Simulation summary

Compound, Symmetry, System, experiment, Method, Remark, Result
Sr2MnMgO2Se2, "Cm, No. 8", -, -, WC, -, magnetic moment per atom 0.00 μB per atom
Bi2Si2O7, "C2/m, No. 12", -, -, r2SCAN+D3(BJ)-ATM, -, conduction-band effective mass 0.70 mₑ
TiVAs, "P4/nmm, No. 129", -, -, MACE-MPA-0 (machine-learned potential), -, VRH shear modulus G 50.29 GPa; Young's modulus (Voigt–Reuss–Hill average) 133.3 GPa; single-crystal elastic constant C11 209.0 GPa; single-crystal elastic constant C12 106.0 GPa; single-crystal elastic constant C13 87.34 GPa; single-crystal elastic constant C33 174.5 GPa
Cs5HBrF3, Cm, -, -, r2SCAN, -, ε(0) 9.7
Ba2AuO2Br, "R-3m, No. 166", -, -, BLYP, -, conduction-band effective mass 0.75 mₑ
zircon-type ScVO4, I41/amd, at 6 GPa, "ScVO4 (I41/amd) at ambient pressure: optical gap 3.49 eV (77 K, lowest band of the luminescence excitation spectrum)", LDA, -, computed E_g 2.65 eV
ZrTe2, Fd-3m, on the lattice of TiTe2, -, r2SCAN, without LO-TO splitting, ω_max(Γ) 230 1/cm
ScNbGe, P4/nmm, -, -, PBEsol, without LO-TO splitting, ω_max(Γ) 273 1/cm
Sc2C, P63mc, -, -, PBEsol, doubtful, ρ(300 K) 51.6 uOhm cm
Sr4PoS3, "Pm-3m, No. 221", -, -, optB88-vdW, -, polycrystalline P-wave velocity 4.340 km/s; transverse elastic wave velocity in the polycrystal 2.576 km/s; Debye temperature (elastic) 270.6 K
ordered Ba0.5Sr0.5As, "P-6m2, No. 187", -, -, OFR2, -, average volume per atom 32.7 Å^3/atom
ordered NaBeAs0.25P0.75, "I4mm, No. 107", -, -, AM05, doubtful: it includes the strain energy of another functional's geometry, ΔE_mix vs. P4/nmm NaBeP and P4/nmm NaBeAs 1.810 meV per atom